Calculated properties

* Pb3STe2 (Immm), (010) plane strained biaxially by -1.5%: HSE volume 31.0 Å³/atom
* W2TiS6 (P-6m2): r²SCAN+D3(BJ) density 5.953 g/cm^3, average nearest-neighbor distance 2.409 Å, length of lattice vector a 3.213 Å, unit cell dimension c 18.97 Å, mean bond length between the Ti site and its 6 nearest neighbours 2.399 Å
* VNi2Si (P21/m): SevenNet-l3i5 (machine-learned potential) enthalpy of formation -0.40 eV per atom
* coesite (SiO2), (100) plane strained biaxially by +2%: Vashishta (force field) volume 12.2 Å³/atom; vs experiment: unstrained SiO2 (C2/c): volume 11.38 Å³/atom (diffraction)